Calculated properties

- Ga1 Mn1 in P2_13, cubic, at 5 GPa: SOGGA net magnetization 0.91 Bohr magnetons per atom
- Ba1 Mn2 Sb2 in I4/mmm, tetragonal, +3% uniaxial strain along [100]: MS-B86bl (remark: not the ground state) net magnetization 1.59 Bohr magnetons per atom
- Au1 Ni1 in P4/nmm, tetragonal, at 8 GPa: r2SCAN net magnetization 0.30 Bohr magnetons per atom
- Ca2 Mn1 O3 in Immm, orthorhombic: BEEF-vdW net magnetization 0.58 Bohr magnetons per atom
- Cr1 Rb1 S2 in R3m, rhombohedral, +2% biaxial strain in the (10-10) plane, other dimensions held: LDA net magnetization 0.75 Bohr magnetons per atom
- CaFeO4 (calcium ferrate(VI)) in I-4, tetragonal, on the lattice of CaRuO4: r²SCANh net magnetization 0.00 Bohr magnetons per atom
- stranskiite (CuZn2As2O8): r²SCAN+rVV10 net magnetization 0.08 Bohr magnetons per atom
- SmIr2Si2 in I4/mmm: r2SCAN net magnetization 1.14 Bohr magnetons per atom
- Hf1 N4 V1 Zr2 in Pmmm, orthorhombic: LDA net magnetization 0.00 Bohr magnetons per atom
- MnRhPtSn in F-43m: PBEsol net magnetization 1.08 Bohr magnetons per atom
- Co1 Cu10 Pt1 in C2/m, monoclinic, at 6 GPa: HSE06 net magnetization 0.16 Bohr magnetons per atom
- Co5 In1 in P-62m, hexagonal: PBEsol net magnetization 1.20 Bohr magnetons per atom
- MgLu2RhO6 in R-3: PBEsol+U net magnetization 0.08 Bohr magnetons per atom
- Fe1 Pd1 Pt1 Ta1 in I-4m2, tetragonal, -2% biaxial strain in the (001) plane: PBEsol net magnetization 0.48 Bohr magnetons per atom
- Al3 Cu2 Ti3 in P3m1, trigonal: PBEsol net magnetization 0.13 Bohr magnetons per atom
- Mo1 O6 Ta1 V2 in R3, rhombohedral, at 7.5 GPa: HSE06 (remark: doubtful) net magnetization 0.30 Bohr magnetons per atom
- Ba1 Cu3 O4 in Cmmm, orthorhombic, +1% biaxial strain in the (010) plane: PBEsol net magnetization 0.06 Bohr magnetons per atom
- Mo1 Si1 Y1 in P4/nmm, tetragonal: HSE06 net magnetization 0.15 Bohr magnetons per atom
- Au2 Ti1 in I4/mmm, tetragonal: TPSS net magnetization 0.14 Bohr magnetons per atom
- Ge1 Mn2 Pt1 in P4/mmm, tetragonal, -1.2% uniaxial strain along [100]: PBEsol net magnetization 1.23 Bohr magnetons per atom
- Cr1 Ga2 Te4 in P-3m1, trigonal: HSE06 net magnetization 0.55 Bohr magnetons per atom
- Fe2SnSi3 in I4mm: r2SCAN net magnetization 0.35 Bohr magnetons per atom
- Mn2CoGa in F-43m, +1.2% biaxial strain in the (001) plane: LDA (remark: doubtful) net magnetization 0.51 Bohr magnetons per atom [expt.: unstrained Mn2CoGa (F-43m): saturation moment per atom = 0.495 μB (polycrystal, 5 K, SQUID)]
- Co1 Pt3 in R-3m, rhombohedral: HSE06 net magnetization 0.81 Bohr magnetons per atom [expt.: Co0.25Pt0.75 (Pm-3m): saturation moment per atom = 0.61 μB]
- MnIn in Pm-3m: optB88-vdW+SOC (remark: not the ground state) net magnetization 1.67 Bohr magnetons per atom
- Ca2 Fe1 O6 Zr1 in Fm-3m, cubic: vdW-DF net magnetization 0.20 Bohr magnetons per atom
- Cu2 O6 Sn1 Ti1 in Pmm2, orthorhombic: rVV10 (remark: not the ground state) net magnetization 0.19 Bohr magnetons per atom
- Ag1 Pd5 V2 in I4/mmm, tetragonal: vdW-DF2 (remark: not the ground state) net magnetization 0.47 Bohr magnetons per atom
- TiCo2Al2 in I4/mmm, at 6 GPa: r2SCAN net magnetization 0.66 Bohr magnetons per atom
- Cs1 Te2 V1 in C2/c, monoclinic: HSE06 net magnetization 0.50 Bohr magnetons per atom
- Mo1 O8 W3 in Pm-3m, cubic: HSE06 net magnetization 0.67 Bohr magnetons per atom
- S2 Te2 Ti1 W1 in P-6m2, hexagonal, -2% uniaxial strain along [11-20]: optB88-vdW (remark: doubtful: the cells may be in different spin or electronic states, so their differences needn't come from the stated change) net magnetization 0.03 Bohr magnetons per atom